| formula | space group | method | remark | result | observed |
|---|---|---|---|---|---|
| wolframite-type NbGaO₄ | - | hybrid DFT (HSE06) | - | calculated minimum direct band gap 4.80 eV | - |
| InGeSe₃ | R3̄ | r²SCAN+rVV10 | - | calculated minimum direct band gap 1.43 eV | - |
| CsRbIr2Ta2O12 | Imm2 | hybrid DFT (HSE06) | - | calculated minimum direct band gap 1.44 eV | - |
| LaP | P6₃/mmc | hybrid DFT (HSE06) | - | calculated minimum direct band gap 0.60 eV | - |
| Cu2BeGeSe4 | I-4 | hybrid DFT (HSE06) | - | calculated minimum direct band gap 1.44 eV; calculated band gap including spin-orbit coupling 1.30 eV | - |
| GdTaO3 | Amm2 | hybrid DFT (HSE06) | - | calculated minimum direct band gap 2.49 eV; calculated band gap including spin-orbit coupling 2.36 eV; D_calc 9.92 g/cm³; energy relative to competing phases 46 meV/atom | - |
| DyHS | P6̄m2 | hybrid DFT (HSE06) | 4f levels left out | calculated minimum direct band gap 3.03 eV | - |
| Be₃I₄Br₂ | Pna2₁ | HSE06+D3 | - | calculated minimum direct band gap 4.88 eV; D_calc 4.52 g/cm³; energy relative to competing phases 23 meV/atom | - |
| AlHg₂CuTe₄ | I4̄ | hybrid DFT (HSE06) | - | calculated minimum direct band gap 0.98 eV; D_calc 6.68 g/cm³; energy relative to competing phases 2 meV/atom | - |
| CdLiNaTe₂ | P3m1 | r²SCAN+rVV10 | - | calculated minimum direct band gap 1.52 eV | - |
| Be3SiAs2Se2 | P-4m2 | hybrid DFT (HSE06) | - | calculated minimum direct band gap 2.11 eV; calculated band gap including spin-orbit coupling 2.00 eV | - |
| Ta₂SrO₆ | P3̄1m | hybrid DFT (HSE06) | - | calculated minimum direct band gap 6.10 eV; calculated band gap including spin-orbit coupling 6.06 eV; D_calc 6.96 g/cm³; energy relative to competing phases 16 meV/atom | Ta2SrO6 (orthorhombic, Pnma): band gap = 4.4 eV; Ta2SrO6 (phase not stated): band gap = 4.4 eV (powder) |
| AlAsS | P2₁3 | hybrid DFT (HSE06) | - | calculated minimum direct band gap 2.46 eV; calculated band gap including spin-orbit coupling 1.96 eV | - |
| GeTe₂O₆ | P3̄ | HSE06+D3 | - | calculated minimum direct band gap 4.04 eV; D_calc 5.25 g/cm³; energy relative to competing phases 167 meV/atom | - |
| FeGdO₃ | R3c | r²SCAN+U | - | calculated minimum direct band gap 2.90 eV; calculated band gap including spin-orbit coupling 2.85 eV | FeGdO3 (Pnma): band gap = 2.18 eV (powder, UV-vis diffuse reflectance) |
| Sn₂Ag₃Ge₃As₆ | I4̄3m | hybrid DFT (HSE06) | - | calculated minimum direct band gap 0.49 eV | - |
| Tl₂Si₂O₅ | Pbcn | DFT (r2SCAN) | - | calculated minimum direct band gap 3.20 eV | - |
| β-Lu₂Si₂O₇ | - | DFT (r2SCAN) | - | calculated minimum direct band gap 5.31 eV | optical gap = 7.15 eV (10 K, exciton peak in synchrotron VUV luminescence excitation) |
| SiS₂F₁₂ | R3̄ | hybrid DFT (HSE06) | - | calculated minimum direct band gap 7.45 eV | - |
| Mo₄GaSe₄S₄ | F4̄3m | hybrid DFT (HSE06) | - | calculated minimum direct band gap 0.99 eV | - |
| beta-MoMgO₄ | C2/m | hybrid DFT (HSE06) | - | calculated minimum direct band gap 5.23 eV; calculated band gap including spin-orbit coupling 5.20 eV | optical gap = 4.97 eV (the energy at which the edge's Urbach tails converge, from 100 to 500 K, by optical absorption, on a single crystal) |
| Li2CuIn2AlTe6 | I-42d | hybrid DFT (HSE06) | - | calculated minimum direct band gap 2.04 eV | - |
| PtLuH | P6₃/mmc | hybrid DFT (HSE06) | - | calculated minimum direct band gap 0.93 eV | - |
| orthorhombic SiS₂ | - | hybrid DFT (HSE06) | - | calculated minimum direct band gap 4.21 eV | - |
| Pt₃MnO₈ | Pmc2₁ | hybrid DFT (HSE06) | - | calculated minimum direct band gap 2.28 eV; calculated band gap including spin-orbit coupling 2.18 eV; D_calc 9.69 g/cm³; energy relative to competing phases 37 meV/atom | - |
| LaYBeSiO6 | P4/nmm | hybrid DFT (HSE06) | - | calculated minimum direct band gap 4.35 eV; D_calc 6.20 g/cm³; energy relative to competing phases 247 meV/atom | - |
| Nb₂Mg₂O₇ | C2/c | hybrid DFT (HSE06) | - | calculated minimum direct band gap 4.97 eV; calculated band gap including spin-orbit coupling 4.92 eV; D_calc 4.84 g/cm³; energy relative to competing phases 35 meV/atom | - |
| ilmenite-type SnMgO₃ | - | hybrid DFT (HSE06) | - | calculated minimum direct band gap 4.73 eV; calculated band gap including spin-orbit coupling 4.51 eV | SnMgO3 (phase not stated): optical gap = 3.38 eV (film, direct allowed, spray-deposited from 1:1 Mg:Sn solution, annealed at 500 C, Tauc plot) |
| In₇BiSb₂Te₆ | C2 | DFT (r2SCAN) | - | calculated minimum direct band gap 0.60 eV | - |
| CsSbAs | I4̄ | r²SCAN+rVV10 | - | calculated minimum direct band gap 1.39 eV | - |
| PbSr₂BaTe₄ | Cmmm | DFT (r2SCAN) | - | calculated minimum direct band gap 2.48 eV | - |
| NiSi₃P₄ | Pmc2₁ | DFT (r2SCAN) | - | calculated minimum direct band gap 0.47 eV | - |